Computed values

Crystal	Symmetry	Theory	Density of states within about 0.4 eV of the Fermi energy [states/eV per atom]	Spin polarisation of the electronic states near the Fermi level [%]	Maximum local spin moment [Bohr magnetons]	experiment
MnCoSi	Pnma	HSE06	0.127	59.68	3.561	ordered moment 2.2 μB (powder, for Mn, neutron diffraction)